{"formula": "triclinic AlSeH", "sg": "P1", "xc": "HSE06+D3(BJ)", "remark": "doubtful: the differences between the cells may be largely numerical noise or rounding; without LO-TO splitting", "highest optical phonon frequency at Γ [cm-1]": 4300}
{"formula": "cubic BaMgIn2", "sg": "Fm-3m", "xc": "DFT (LDA)", "heat of formation [eV atom⁻¹]": -0.3}
{"formula": "PdCu4Sn", "sg": "F-43m", "xc": "SCAN", "density of states within about 0.2 eV of the Fermi energy [states/eV per atom]": 0.474}
{"formula": "orthorhombic BaZnLa2O5", "sg": "Immm", "xc": "DFT-HSE06", "calculated band gap [eV]": 3.6, "lab value": "BaZnLa2O5 (I4/mcm): optical gap 4.7 eV (roughly, from a Tauc plot for an indirect gap, at an unstated temperature, by diffuse reflectance, on a powder)"}